tetragonal palladium zinc fluoride PdZnF4 (space group I-4) / PET-OMat-S (machine-learned potential) / frequency of the lowest Γ-point optical mode (negative values denote imaginary frequencies): 104.5 1/cm
rhombohedral Co3 Ge1 Ir1 Si3 (space group R3) / HSE06 / computed VBM–CBM gap: 0.00 eV
tetragonal Br2 Cs1 F2 Rb1 (space group I4mm), under 2 GPa pressure / HSE06 / computed VBM–CBM gap: 3.83 eV
BaSrNb2O6 (space group Fm-3m) / HISS / computed VBM–CBM gap: 0.00 eV
body-centered cubic rhodium / r2SCAN / average volume per atom: 14.3 Å³ per atom [observed: Rh (Fm-3m): volume 13.75 Å³/atom (diffraction)]
monoclinic Br2 Ca1 H4 S2 (space group C2/m) / vdW-DF-cx / orientationally averaged effective hole mass (harmonic average): 1.155 mₑ
rhombohedral potassium praseodymium sulfide KPrS2 (space group R-3m) / PET-OMat-S (machine-learned potential) / average volume per atom: 28.7 Å³ per atom [observed: volume 27.77 Å³/atom (302 K, diffraction)]
rhombohedral intermetallic Zn3Sn (space group R-3m) / PET-OMat-S (machine-learned potential) / single-crystal elastic constant C44: 16.71 GPa / Poisson's ratio from the Hill-averaged bulk and shear moduli: 0.326 / polycrystalline longitudinal sound velocity: 3.418 km s⁻¹ / transverse elastic wave velocity in the polycrystal: 1.737 km s⁻¹ / Debye temperature derived from elastic moduli: 216.2 K
Ruddlesden-Popper Sr3Fe2O6 (space group I4/mmm), +1.5% shear strain between [001] and [110] / r2SCAN (remark: not the ground state) / net magnetic moment μ: 0.86 μ_B/atom
ScZr2ZnN (space group P4/mmm) / LDA / computed VBM–CBM gap: 0.00 eV
monoclinic hafnium titanium selenide HfTiSe4 (space group P2/m), under 1 GPa pressure / vdW-DF2 (remark: doubtful: the gap is so narrow that the bands may be crossed or inverted) / computed minimum direct energy gap: 0.140 eV
tetragonal intermetallic SrMgAl3 (space group I-4m2) / PBEsol / room-temperature resistivity: 15.1 micro-ohm cm